Computed values

According to r2SCAN+rVV10, V5Se8 (C2/m) has an enthalpy of formation of -0.88 eV per atom.

At the DFT-r2SCAN level, Fe₂Co₂Al₇ intermetallic (I4/mmm, No. 139) shows a degree of current spin polarization (negative when minority-spin dominated) of 0.00 %, a minimum plasma frequency over all directions of 0.53 eV, an ωp (maximum over directions) of 2.57 eV, a ρλ product of 41.3 10⁻¹⁶ Ω m², a ρλ along the best axis of 28.7 10⁻¹⁶ Ω m² and a resistivity times electron mean free path along the axis where the product is largest of 357.2 10⁻¹⁶ Ω m².

According to DFT-r2SCAN, Ba₂Cu₂CoO₂S₂ (I4/mmm, No. 139) has an enthalpy of formation of -1.54 eV per atom.

At the r2SCAN+rVV10 level, CuCrP2Se6 (P21/c) shows a shear elastic modulus of 18 GPa and a tensile modulus of 46 GPa.

According to r2SCANh, half-Heusler TiPtSn (F-43m) has a net spin moment of 0.00 μB/atom.

At the r2SCAN, of the electrons alone, at long wavelengths level, bismuth zirconium oxide (Bi₂ZrO₅) (Pnma, No. 62) shows an index of refraction (n) of 2.588 and a birefringence magnitude of 0.181.

At the DFT-r2SCAN level, gallium fluoride (C2/m, No. 12) shows a bulk modulus B0 of 31 GPa. In the lab, GaF3 (R-3c) shows a bulk modulus of 28 GPa (powder, angle-dispersive X-ray diffraction up to 10 GPa).

According to r2SCAN+rVV10, In₂SiSe (I4̄2d, No. 122) has an enthalpy of formation of -0.24 eV per atom.